Simulation summary

Crystal; Space group; System; expt.; Theory; Remark; Result
Hf1 S2 Se1 Te1 Zr1; Pm, No. 6; superlattice with 1/1 periodicity; -; r²SCAN; -; calculated E_gap 0.0 eV
GaS (gallium(II) sulfide); -; isolated sheet; -; r2SCAN+D3(BJ); -; E_vac − E_VBM 6.6 eV
Fe1 Pd1 Pt2; P4/mmm, No. 123; -; -; EAM (force field); -; "polycrystalline shear modulus in the Voigt-Reuss-Hill approximation 73.90 GPa; Hill-averaged Young's modulus 202.5 GPa; elastic tensor component C11 319.7 GPa; elastic tensor component C12 226.3 GPa; elastic tensor component C13 230.0 GPa; elastic tensor component C33 331.0 GPa"
ordered SnS0.25Se0.75; Pm, No. 6; -; SnS0.25Se0.75 (alloy, Pnma): band gap 0.94 eV (300 K); GW (G0W0 from PBE); -; calculated E_gap 0.9 eV
Ge1 Pd1 Pt1 Si1; Pmc21, No. 26; superlattice with 1/1 periodicity; -; GGA-PBEsol; -; density of states within about 0.4 eV of the Fermi energy 0.261 states/eV per atom
WSe2; -; sheet; -; HSE06@PBE; -; E_vac − E_VBM 5.3 eV
Cs2Cd2Br3Cl3; R-3m; 2 + 2 superlattice; -; GGA-PBEsol; -; ΔEf -1.4 eV per atom
Ba2 O6 Sn1 Ta1; P4/mmm, No. 123; superlattice with 1/1 periodicity; -; MACE-MPA-0 (machine-learned potential); -; "polycrystalline shear modulus in the Voigt-Reuss-Hill approximation 71.53 GPa; Hill-averaged Young's modulus 173.1 GPa"
Ba1 P2 Pt2 Sr1; P-3m1, No. 164; -; -; GGA-PBEsol; -; density of states within about 0.4 eV of the Fermi energy 0.491 states/eV per atom
AgIr; P4/mmm; 1 + 1 superlattice; -; GGA-PBE; -; volume 16 Å³/atom
Bi1 Ga1 Sb2 Se6; P1, No. 1; superlattice with 1/1 periodicity; -; RPBE; -; harmonic average of the effective mass of holes over crystal directions 1.030 m_e
S1 Se2 Te1 Zn4; P3m1, No. 156; superlattice with 1/1 periodicity; -; Stillinger-Weber (force field); -; volume 24 Å³/atom
HfVCN; P4/mmm; -; -; PET-OMat-S (machine-learned potential); -; "polycrystalline shear modulus in the Voigt-Reuss-Hill approximation 176.5 GPa; Hill-averaged Young's modulus 429.8 GPa; elastic tensor component C11 441.4 GPa; elastic tensor component C12 164.7 GPa; elastic tensor component C13 104.7 GPa; elastic tensor component C33 667.8 GPa"
Mo1 S2 Se2 W1; P3m1, No. 156; -; -; PET-MAD-S 1.6+D3(BJ) (machine-learned potential); -; volume 19 Å³/atom
GeSe2; P-3m1; -; GeSe2 (P21/c): formation enthalpy -102 kJ/mol (by combustion calorimetry in fluorine); optB86b-vdW; doubtful: it includes the strain energy of another functional's geometry; ΔEf -0.1 eV per atom
Eu1 In2 Si2; P4mm, No. 99; -; -; PET-OMat-S (machine-learned potential); -; volume 29 Å³/atom